KLiTe in P4/nmm, tetragonal by PET-OMAD-S (machine-learned potential) → atomic volume 29.0 Å3/atom [measured: volume = 30.12 Å³/atom (diffraction)]
W2NiB2 in Immm by DFT-r2SCAN → atomic volume 10.2 Å3/atom
Ag in Fm-3m by PET-OMAD-S (machine-learned potential) → atomic volume 16.6 Å3/atom [measured: volume = 16.87 Å³/atom (diffraction)]
alpha-Ta$_{2}$C, -3.6% (0001) biaxial strain by DFT-PBEsol → atomic volume 12.9 Å3/atom [measured: unstrained Ta2C (P-3m1): volume = 13.77 Å³/atom (293 K, diffraction)]
TiNi2Sn in Fm-3m by DFT-PBEsol → atomic volume 13.8 Å3/atom [measured: volume = 14.11 Å³/atom (diffraction)]
Zr$_{3}$CN$_{2}$ in P-3m1, trigonal by DFT-r2SCAN → atomic volume 12.4 Å3/atom
lucabindiite (KAs$_{4}$O$_{6}$Cl) by DFT-PBEsol → atomic volume 17.8 Å3/atom [measured: volume = 17.68 Å³/atom (diffraction)]
TiNb2CN2 in I4/mmm by r2SCAN+D3(BJ)+SOC → atomic volume 10.5 Å3/atom
TiTaC in P3m1, trigonal by r2SCAN+SOC → atomic volume 13.4 Å3/atom
antifluorite Mg$_{2}$Sn in Fm-3m, cubic by DFT-PBE → atomic volume 26.2 Å3/atom [measured: volume = 25.80 Å³/atom (diffraction)]
CaCN$_{2}$ in R-3m, rhombohedral by DFT-PBEsol → atomic volume 14.3 Å3/atom [measured: volume = 14.54 Å³/atom (diffraction)]
rock-salt PbTe in Fm-3m, cubic by DFT (LDA) → atomic volume 32.2 Å3/atom [measured: volume = 33.61 Å³/atom (298 K, diffraction)]
AgIr$_{3}$ in Pm-3m, cubic by DFT-PBEsol → atomic volume 14.6 Å3/atom
akimotoite (MgSiO$_{3}$) by DFT-PBEsol → atomic volume 8.8 Å3/atom [measured: volume = 8.75 Å³/atom (diffraction)]
B1 KF, P = 15 GPa by DFT-PBE → atomic volume 15.3 Å3/atom [measured: KF (Fm-3m) at ambient pressure: volume = 19.11 Å³/atom (diffraction)]
B2 ScCu in Pm-3m, cubic by DFT-r2SCAN → atomic volume 17.0 Å3/atom [measured: volume = 17.26 Å³/atom (diffraction)]
cubic CdS in F-43m, cubic, P = 4 GPa by PET-MAD-S 1.6+D3(BJ) (machine-learned potential) → atomic volume 23.6 Å3/atom [measured: CdS (F-43m) at ambient pressure: volume = 24.81 Å³/atom (diffraction)]
zinc-blende GaSb by DFT-PBEsol → atomic volume 28.6 Å3/atom
BN in Fmm2, orthorhombic by rev-vdW-DF2 → atomic volume 9.0 Å3/atom [measured: BN (F-43m): volume = 5.91 Å³/atom (diffraction)]
wurtzite BP, uniaxially strained by +3% along [0001] by RPBE → atomic volume 12.3 Å3/atom [measured: unstrained BP (F-43m): volume = 11.68 Å³/atom (diffraction)]
cristobalite-type BAsO4 in I-4, at 3 GPa by DFT-PBEsol → atomic volume 11.0 Å3/atom [measured: BAsO4 (I-4) at ambient pressure: volume = 11.26 Å³/atom (diffraction)]
B1 YN by DFT-r2SCAN → atomic volume 14.6 Å3/atom [measured: volume = 14.50 Å³/atom (diffraction)]
zinc-blende InP in F-43m, cubic, uniaxially strained by -1.5% along [001] by SCAN → atomic volume 25.4 Å3/atom [measured: unstrained InP (F-43m): volume = 25.03 Å³/atom (diffraction)]
WGeC$_{2}$ in P3m1, trigonal by DFT-PBEsol → atomic volume 12.4 Å3/atom
TiHfCP in P4/mmm, tetragonal by SevenNet-0 (machine-learned potential) → atomic volume 14.6 Å3/atom
rock-salt YSe in Fm-3m, -1% biaxial strain in the (001) plane by DFT-r2SCAN → atomic volume 23.4 Å3/atom [measured: unstrained YSe (Fm-3m): volume = 23.19 Å³/atom (diffraction)]
H-phase Ti$_{2}$AlC by DFT-PBE → atomic volume 14.0 Å3/atom
zinc-blende BeTe, +1.6% (001) biaxial strain by GFN1-xTB (tight binding) → atomic volume 21.8 Å3/atom
rhombohedral perovskite LaAlO$_{3}$, +0.5% (0001) biaxial strain by DFT-PBEsol → atomic volume 10.9 Å3/atom [measured: unstrained LaAlO3 (R-3c): volume = 10.85 Å³/atom (diffraction)]
Al$_{4}$Sb$_{3}$As in R3m, rhombohedral by PET-MAD-S 1.6 (machine-learned potential) → atomic volume 27.8 Å3/atom
B2 YMg in Pm-3m, cubic by DFT-PBE → atomic volume 27.4 Å3/atom [measured: volume = 27.65 Å³/atom (diffraction)]
B2 NiAl in Pm-3m by SevenNet-0 (machine-learned potential) → atomic volume 12.0 Å3/atom [measured: volume = 11.96 Å³/atom (diffraction)]